Computed values

Crystal  Space group  Functional  Calculated energy band gap [eV]  observed
Ti9B4C7  R-3m, #166  r2SCAN meta-GGA  0.00  -
Sr3AlN3  P21/c, #14  HSE06 hybrid DFT  2.45  -
γ-disodium molybdate  -  HSE06 hybrid DFT  5.66  Na2MoO4 (Fd-3m): optical gap = 4.57 eV (absorption edge from [F(R)hv]^2 plot, UV-Vis diffuse reflectance)
BaHgS2  Pmc21, #26  HSE06 hybrid DFT  1.97  -
strontium tetrafluoroberyllate  P21/c, #14  HSE06 hybrid DFT  9.99  -
Cs2Ge2SiO7  Cc, #9  r2SCAN+rVV10  3.63  -
zinc-blende beryllium selenide  -  evGW0  4.20  band gap = 4.2 eV
Sr2CaMoO6  P21/c  r2SCAN meta-GGA  2.77  band gap = 2.7 eV (powder, diffuse reflectance)
YSc2PbN  P4/mmm, #123  r2SCAN meta-GGA  0.00  -
Ca6Cd2As2S5  R-3m, #166  HSE06 hybrid DFT  1.55  -
Y2Cu5Be2Al3  P2/m, #10  r2SCAN meta-GGA  0.00  -
Sn2Ta3HS6  P63/mcm  HSE06 hybrid DFT  0.00  -
Ti11N13  Fmmm  r2SCAN meta-GGA  0.00  -
NiAs-type VP  P63/mmc  r2SCAN meta-GGA  0.00  -
KInO2  R-3m, #166  HSE06 hybrid DFT  3.73  -
KTl3Cl4  Im-3m  G0W0 with spin-orbit coupling  3.35  -
Mo2OsIrN  Pmma, #51  r2SCAN meta-GGA  0.00  -
Pd3S2  R32  r2SCAN meta-GGA  0.00  -
Ba3Pb2O3  I4/mmm, #139  HSE06 hybrid DFT  0.00  -
BiRu2O6  P-31m, #162  HSE06 hybrid DFT  0.65  -
Sr2PdSe  I41/amd, #141  HSE06 hybrid DFT  1.39  -
Cu3Cd2Zn2Al3Te8Se2  C2, #5  DD-r2SCANH with spin-orbit coupling  1.84  -
strontium bromoiodide  P-3m1, #164  vdW-DF-cx  4.09  SrIBr (Pnma): optical gap = 5.7 eV (78 K)
sodium aluminum iodide  Pnma, #62  HSE06 hybrid DFT  4.49  -
cadmium dichloride  R-3m, #166  r2SCAN0  6.18  band gap = 6.4 eV (single crystal, near-normal-incidence reflectance)
HfTi4C4As  P-6m2  r2SCAN meta-GGA  0.00  -
MnAl6  Cmcm  r2SCAN meta-GGA  0.00  band gap = 0 eV (metallic, no gap)
BiMg2ScMo6O24  P21, #4  r2SCAN meta-GGA  1.78  -
Ra3Ba4O2(O2)5  I4/mmm, #139  HSE06 hybrid DFT  2.73  -
Ba3O2Te  Cmcm, #63  r2SCAN+rVV10  2.81  -
BaHfAs2  R-3m  r2SCAN meta-GGA  0.00  -
K23Bi8CuCl48  P1, #1  HSEsol  4.08  -